Calculated properties

CSi3(11-20) (P3m1) (10.1 Å film) was studied in r²SCAN (remark: doubtful: it includes the strain energy of another functional's geometry), where its surface energy per unit area equals 0.6 J/m^2.
Within PET-MAD-S 1.6 (machine-learned potential), TiNbGeSi3 (C222) is found to have a volume per atom of 15 A^3/atom.
The (110) surface of chalcopyrite ZnSnP2 (I-42d) (7.9 Å film) was studied in PBE+D3, where its E_vac − E_CBM equals 4.5 eV. As measured, ZnSnP2 (chalcopyrite, I-42d) has an electron affinity of 4.25 eV.
TaMo3Se8 (Cm) was studied in vdW-DF-C09 (remark: doubtful: it includes the strain energy of another functional's geometry), where its E_f equals -0.7 eV atom⁻¹.
Within MACE-MPA-0 (machine-learned potential), cubic perovskite CsNbO3 is found to have a B0 of 161 GPa.
Within r²SCAN, rutile-type IrO2(110) (6.4 Å film) is found to have a workfunction of 6.0 eV.
Within PBE0@PBE, the (11-20) surface of GaAlB2N4 (P3m1) (5.7 Å film) is found to have an E_vac − E_CBM of 2.3 eV.
Within DFT-LDA, malayaite (CaSnSiO5) is found to have a volume per atom of 12 A^3/atom. As measured, it has a volume of 12.16 Å³/atom (diffraction).